Simulation summary

* rubidium lutetium sulfide (RbLuS2) (R-3m): r2SCAN+rVV10 volume 25.7 Å^3/atom [experiment: volume = 26.25 Å³/atom (293 K, diffraction)]
* strontium yttrium gallium sulfide (Sr2YGaS5) (Cmc2_1), T = 600 K: r²SCAN phonon frequency below which 50% of the heat is carried for a grain size of 100 nm 57 cm⁻¹, phonon frequency below which 90% of the heat is carried for a grain size of 100 nm 139 cm⁻¹
* TaSiAs (P4/nmm), valence-band holes: HSE06 with spin–orbit coupling maximum PF/τ at room temperature 1.0 ×10¹⁰ W/(m K² s), maximum PF/τ at 600 K 2.2 ×10¹⁰ W/(m K² s), maximum PF/τ at 900 K 1.8 ×10¹⁰ W/(m K² s)
* zinc blende magnesium telluride, T = 300 K: r2SCAN+rVV10 median mean free path (MFP) of heat-conducting phonons 120 nm, median speed of heat-carrying phonons 2.1 km s⁻¹, thermal-conductivity-weighted median phonon lifetime 48 ps
* KFe2Mo2O10H3 (C2/m): r2SCAN+U formation energy per atom -1.73 eV/atom
* SrCaTe2 (R-3m), electrons: HSE06 with spin–orbit coupling thermoelectric power (TEP) at 900 K with doping of 1e+18 per cubic centimetre -622 μV/K, thermoelectric power (TEP) at 900 K with doping of 1e+19 per cubic centimetre -424 μV/K, thermoelectric power (TEP) at 900 K with doping of 1e+20 per cubic centimetre -232 μV/K, thermoelectric power (TEP) at 900 K with doping of 1e+21 per cubic centimetre -81 μV/K
* lanthanum niobium oxide (LaNb7O12) (P2_1/c): r²SCAN volume 12.5 Å^3/atom
* L21 GdAg2In: r²SCAN Gd RMS displacement per axis at 298 K 0.109 Å, Ag RMS displacement per axis at 298 K 0.137 Å, In RMS displacement per axis at 298 K 0.101 Å
* CaCuGe2O6 (C2/c): HSE ε_inf 3.43, refractive index 1.85, optical birefringence 0.075, sub-gap reflectivity R 0.089, electronic part of the polarisability (α_el) 12.8 Å³ per formula unit
* yttrium manganese tin oxide (Y2MnSnO6) (R3): r2SCAN+U Y RMS displacement per axis at 298 K 0.071 Å, Mn RMS displacement per axis at 298 K 0.079 Å, Sn RMS displacement per axis at 298 K 0.062 Å, O RMS displacement per axis at 298 K 0.081 Å
* ordered SrTe0.5Se0.5 (R-3m), T = 300 K: r2SCAN+rVV10 κ_ph ∥ a 7.7 W/mK, b-axis lattice thermal conductivity 7.7 W/mK, LTC along the c-axis 8.7 W/mK
* IrTe6Br3 (R-3c): r2SCAN+rVV10 c_v at 298 K 0.202 J g⁻¹ K⁻¹